Compound, Symmetry, Case, measured, Method, Remark, Highest optical phonon frequency at Γ [cm^-1]
Au2CuSbSe4, I-42m, at 1 GPa, -, MACE-MPA-0 (machine-learned potential), without LO-TO splitting, 166
InAlP2, P-4m2, -, -, r2SCAN, without LO-TO splitting, 430
α-AgGaO2, R-3m, +2% axial strain in the [11-20] direction, "unstrained AgGaO2 (3-layer polytype, R-3m): highest zone-centre phonon 674 cm⁻¹ (powder, Raman)", r2SCAN, without LO-TO splitting, 666
Rb2MgZnSTe2, Cm, on the lattice of K2MgZnSTe2, -, r2SCAN, without LO-TO splitting, 403
L12 HfIr3, -, -, -, r2SCAN, without LO-TO splitting, 175
Be2SSe, P-4m2, -, -, r2SCAN, without LO-TO splitting, 632
omega-Zr, P6/mmm, -, -, LDA, without LO-TO splitting, 153
BaCaHg2Al2, P-3m1, -, -, BEEF-vdW, without LO-TO splitting, 230
Ca4MgSe5, R-3m, -, -, PBEsol, without LO-TO splitting, 284
In2Ga2BSb5, I-4m2, -, -, r2SCAN, without LO-TO splitting, 462
In6NP4As, R3, (0001)-plane biaxial strain: -1%, -, PBEsol, without LO-TO splitting, 466
VNb2CN2, Amm2, -, -, PET-OMat-S (machine-learned potential), without LO-TO splitting, 631
Ni2AgGa2, P-3m1, -, -, PBEsol, without LO-TO splitting, 268
NbRhSi, F-43m, -, -, PBEsol, without LO-TO splitting, 294
Rb4KH5, R-3m, -, -, r2SCAN, without LO-TO splitting, 756
cubic CdO2, Pa-3, -, -, PBEsol, without LO-TO splitting, 865